We ran HSE06+D3 on SBr3 (Cm, monoclinic) and found that its computed direct gap Eg,dir is 2.319 eV. We ran HSE06@PBE on YTaO4 (P-4m2, tetragonal) and found that its computed direct gap Eg,dir is 4.754 eV. Experimentally, YTaO4 (C2/c) has a band gap of 5.0 eV (transmittance). We ran HSEsol on GaAl5As4Sb2 (P3m1, trigonal) (+3.6% shear strain between [0001] and [1-100]) and found that its computed direct gap Eg,dir is 0.528 eV. We ran DFT (LDA) on Ga7N2P5 (I-4m2, tetragonal) (+0.75% uniaxial strain along [001]) and found that its computed direct gap Eg,dir is 0.350 eV. When cubic K2TeCl6 (on the lattice of Rb2TeCl6) is calculated with HSE06@PBE, the computed direct gap Eg,dir is 3.557 eV. We ran DFT-HSE06 on Cd2AlNS2 (Cmc21, orthorhombic) and found that its computed direct gap Eg,dir is 2.681 eV and its harmonic mean of the directional hole effective masses is 0.713 m_e. When C12H4N4S3 (Pna21, orthorhombic) (at 1.5 GPa) is calculated with DD-r2SCANH, the computed direct gap Eg,dir is 2.405 eV. We ran PBEsol+D3 on AuSbS2 (Pnma, orthorhombic) and found that its computed direct gap Eg,dir is 0.595 eV. When 3C-SiC is calculated with DFT-HSE06, the computed direct gap Eg,dir is 5.758 eV. In the lab, it shows a smallest direct gap of 6.0 eV (3C, 298 K). We ran optB86b-vdW on C12H24N2Te2 (P-1, triclinic) and found that its computed direct gap Eg,dir is 1.066 eV. When NaSrHfBiO6 (F-43m) is calculated with DD-PBE0, the computed direct gap Eg,dir is 3.710 eV. We ran DD-RSH-CAM on Cu2CdHfSe4 (I-42m, tetragonal) (+1% uniaxial strain along [001], other dimensions held) and found that its computed direct gap Eg,dir is 2.453 eV. We ran rSCAN on cubic K2TeBr6 and found that its computed direct gap Eg,dir is 2.462 eV. We ran DFT-HSE06 on GaInAs2 (Pmc21, orthorhombic) and found that its computed direct gap Eg,dir is 0.702 eV. When Ga0.5In0.5As (alloy, F-43m) is measured, the band gap is 0.72 eV (polycrystal, 300 K, direct, n = 5e16 to 2.5e18 cm-3, photoconductivity). When cassiterite (SnO2) is calculated with DFT (LDA), the computed direct gap Eg,dir is 0.821 eV. In the lab, it shows a band gap of 3.6 eV (n-type). We ran HSE06+D3(BJ) on Ge2SnSSe5 (Cm) (on the lattice of Hf2SnSSe5) and found that its computed direct gap Eg,dir is 1.176 eV.